Calculated properties

When EuInAlGe2 (space group P3m1) is calculated with rev-vdW-DF2+U, the magnetic moment is 1.40 μB/atom. We ran DFT (PBEsol) on Rb3TeF (space group Pm-3m) (+1% biaxial strain in the (001) plane) and found that its lowest zone-centre optic mode frequency (negative when imaginary) is 45.53 1/cm. When YScSb$_{2}$O$_{8}$ (space group I$\bar{4}$m2) is calculated with HLE16, the CBM effective mass is 0.62 m0. We ran DFT (PBEsol) on Pt$_{10}$PbGe (space group P$\bar{1}$) and found that its E$_{f}$ is -0.07 eV/atom. When rock-salt NaBr (applied [110]–[001] shear of +3.38%) is calculated with r²SCAN+D3(BJ)-ATM, the E$_{strain}$ is 1.015 meV per atom and the shear stress is 0.374 GPa. We ran hybrid DFT (HSE06) on Y$_{3}$CuZn$_{2}$ (space group P$\bar{3}$m1) and found that its lowest zone-centre optic mode frequency (negative when imaginary) is 66.38 1/cm. When CaLaPdZn2 (space group C2) is calculated with SG4, the average DOS within approximately ±0.4 eV of the Fermi level is 0.627 states/eV per atom and the mixing enthalpy with respect to Immm Ca$_{2}$PdZn$_{2}$ and Immm La$_{2}$PdZn$_{2}$ is 13.22 meV per atom. When AlB$_{2}$N$_{3}$ (space group Cm) is calculated with rev-vdW-DF2 (remark: without LO-TO splitting), the top zone-centre optical mode is 1291 1/cm. When CdS (space group P42/mnm) (-3.6% uniaxial strain along [110]) is calculated with r²SCAN+D4, the static dielectric constant ε$_{0}$ is 8.5. As measured, unstrained CdS (P63mc) has a static permittivity of 9.3. We ran DFT (r2SCAN) on Pd (+0.8% (110) biaxial strain) and found that its crystal density is 11.76 g/cc, its average nearest-neighbor distance is 2.739 Å, its shortest Pd nearest-neighbour distance is 2.739 Å, its longest Pd–X distance (X = first-shell neighbor) is 2.786 Å and its out-of-plane strain ε$_{⊥}$ for the (110) orientation is -0.907 %. Experiment gives unstrained Pd (cubic, Fm-3m) a density of 12 g/cm³ (293 K). When PdMgF$_{6}$ (space group R$\bar{3}$) (using the PdZnF$_{6}$ cell parameters) is calculated with DFT (r2SCAN), the average nearest-neighbor distance is 1.924 Å and the avg. NN distance at the Mg site (6 neighbors) is 1.992 Å. When HfSc$_{3}$Ti$_{4}$P$_{4}$ (space group I4mm) is calculated with DFT (PBEsol), the polycrystalline longitudinal sound velocity is 6.814 km s⁻¹, the speed of sound (shear waves, polycrystal) is 3.936 km s⁻¹ and the Debye temperature from elastic constants is 516.9 K. We ran PET-OMat-S (machine-learned potential) on FeSi-type MnSi and found that its lowest zone-centre optic mode frequency (negative when imaginary) is 194.8 1/cm. When SrCaTe$_{2}$ (space group R$\bar{3}$m) is calculated with DFT (r2SCAN), the mean atomic volume is 35.1 Å³ per atom. When Mg$_{3}$Zn$_{2}$O$_{5}$ (space group C2/m) is calculated with GW (G0W0@r²SCAN), the calculated smallest valence-to-conduction band gap at the same k-point is 5.412 eV. When CaInAlGe2 (space group P3m1) is calculated with DFT (PBEsol), the E$_{f}$ is -0.32 eV/atom. When VBiO$_{5}$ (space group C2/c) (using the VSbO$_{5}$ cell parameters) is calculated with DFT (r2SCAN), the lowest zone-centre optic mode frequency (negative when imaginary) is 24.93 1/cm. We ran PET-OMat-S+D3(BJ) (machine-learned potential) on Cs2Na2HgP2 (space group R-3m) (remark: without LO-TO splitting) and found that its top zone-centre optical mode is 333 1/cm. We ran DFT (r2SCAN) on MgCdSTe (space group R3m) and found that its calculated energy band gap is 1.32 eV. When Fe2Al3 (space group P-3m1) is calculated with DFT (r2SCAN), the cell parameter a is 4.132 Å, the c lattice constant is 4.947 Å, the crystal density is 4.372 g/cc and the average nearest-neighbor distance is 2.410 Å. When BaTaRuAs2 (space group I-4m2) is calculated with DFT (r2SCAN), the average DOS within approximately ±0.2 eV of the Fermi level is 0.505 states/eV per atom, the orientationally averaged unscreened plasma frequency is 2.977 eV, the bare in-plane plasma frequency ω$_{p}$,ab is 3.550 eV, the unscreened plasma frequency along c is 1.177 eV, the direction-averaged ρλ is 21.18 10⁻¹⁶ Ω m² and the product of resistivity and electron mean free path in the ab plane is 15.25 10⁻¹⁶ Ω m². We ran PET-OMat-S (machine-learned potential) on AlBN$_{2}$ (space group R3m) (+1.5% [0001] uniaxial strain, lateral dimensions fixed) and found that its E$_{strain}$ is 3.807 meV per atom and its uniaxial tensile stress (negative in compression) is 9.808 GPa. When MgLaAgIn (space group F$\bar{4}$3m) is calculated with BEEF-vdW, the average DOS within approximately ±0.2 eV of the Fermi level is 0.495 states/eV per atom and the average electron speed at the Fermi level is 5.779 10⁵ m/s. When B3 BeSe (pressure: 10 GPa) is calculated with DFT (r2SCAN), the calculated energy band gap is 2.89 eV. Measurements on BeSe (F-43m) at ambient pressure find a band gap of 4.0 eV. When HfGeO$_{4}$ (space group Cmmm) (+2% (001) biaxial strain) is calculated with MACE-MPA-0 (machine-learned potential), the mean atomic volume is 11.5 Å³ per atom. In the lab, unstrained HfGeO4 (I41/a) shows a volume of 10.34 Å³/atom (diffraction). When Mg2ScCu (space group P4mm) is calculated with hybrid DFT (HSE06) (remark: doubtful), the average electron speed at the Fermi level is 8.115 10⁵ m/s. When SrGeSSe (space group P4/mmm) is calculated with PET-OMat-S (machine-learned potential), the mean atomic volume is 26.2 Å³ per atom. When SrMoF$_{6}$ (space group P312) (+0.8% (11$\bar{2}$0) biaxial strain) is calculated with DFT (r2SCAN) (remark: without LO-TO splitting), the top zone-centre optical mode is 614 1/cm. We ran r²SCAN+rVV10 on GeSnS$_{2}$Se$_{2}$ (space group Pm) and found that its E$_{f}$ is -0.36 eV/atom. When HfZrAu$_{2}$ (space group Pmmm) is calculated with PET-OMAD-S (machine-learned potential), the polycrystalline shear modulus in the Voigt-Reuss-Hill approximation is 39.03 GPa, the Hill Young's modulus E$_{H}$ is 107.0 GPa, the Hill-averaged Poisson ratio is 0.370, the polycrystalline longitudinal sound velocity is 3.589 km s⁻¹, the speed of sound (shear waves, polycrystal) is 1.628 km s⁻¹ and the Debye temperature from elastic constants is 205.8 K. We ran hybrid DFT (HSE06) on La$_{4}$In$_{4}$SeS (space group C2/m) and found that its E$_{f}$ is -1.26 eV/atom. We ran MACE-MPA-0 (machine-learned potential) on Hf3ZrO (space group Pm-3m) and found that its polycrystalline longitudinal sound velocity is 4.050 km s⁻¹, its speed of sound (shear waves, polycrystal) is 2.112 km s⁻¹ and its Debye temperature from elastic constants is 268.3 K.